First-principles data

According to rev-vdW-DF2, shcherbinaite (V2O5) (remark: has imaginary modes) has an average volume per atom of 12.8 Å³ per atom. Measurements on it find a volume of 12.65 Å³/atom (diffraction). According to rev-vdW-DF2, gamma-brass (Cu5Zn8) has an average volume per atom of 13.2 Å³ per atom. Experiment gives it a volume of 13.46 Å³/atom (diffraction). According to rev-vdW-DF2, Cr23C6-type Ni23B6 has an average volume per atom of 9.7 Å³ per atom. Experiment gives it a volume of 10.74 Å³/atom (diffraction). At the rev-vdW-DF2 level, CsCl-type RuSi (Pm-3m, No. 221) shows an average volume per atom of 12.6 Å³ per atom. At the rev-vdW-DF2 level, C15 ZrZn2 shows an average volume per atom of 16.6 Å³ per atom. In the lab, it shows a volume of 16.86 Å³/atom (diffraction). At the rev-vdW-DF2 level, hexagonal VB2 shows an average volume per atom of 7.8 Å³ per atom. Measurements on VB2 (P6/mmm) find a volume of 7.82 Å³/atom (diffraction). At the rev-vdW-DF2 level, Mo3P (I-42m) shows an average volume per atom of 14.5 Å³ per atom. When it is measured, the volume is 14.46 Å³/atom (173 K, diffraction). At the rev-vdW-DF2 level, WCl2 (Cmce, No. 64) shows an average volume per atom of 25.2 Å³ per atom.